Computed values

Measurements on unstrained CuGaSe2 (I-42d) find a band gap of 1.7 eV (experimental value quoted from Samanta). Calculations on chalcopyrite CuGaSe₂ (-0.8% isotropic strain within the (110) plane) with PBEsol (remark: doubtful: the gap is so narrow that the bands may be crossed or inverted) yield a theoretical energy band gap of 0.14 eV.

With HSE06, we obtain for IrRu₇ in No. 139 a theoretical energy band gap of 0.00 eV.

Calculations on Cs₂IN₃ in No. 127 with r2SCAN yield a bulk modulus B of 15 GPa.

With LAK, we obtain for NiPtSi₂Ti₂ in No. 160 (uniaxially strained by +1.2% along [112̄0]) a V/N of 16.0 Å³/atom.

Calculations on Ba2AuO2I in R-3m with PBEsol (remark: without LO-TO splitting) yield an ω_max(Γ) of 585 1/cm.

With OFR2, we obtain for Cu₂HgS₄Si in No. 121 (external pressure of 8 GPa) a V/N of 17.5 Å³/atom.

Calculations on I₆K₂Te in No. 87 with r2SCAN yield a directionally averaged hole effective mass (harmonic mean) of 0.830 mₑ.

With MVS, we obtain for chalcopyrite MgP₂Si (uniaxially strained by +1% along [100]) a directionally averaged hole effective mass (harmonic mean) of 0.390 mₑ and an optical transition energy (median) of 5.367 eV.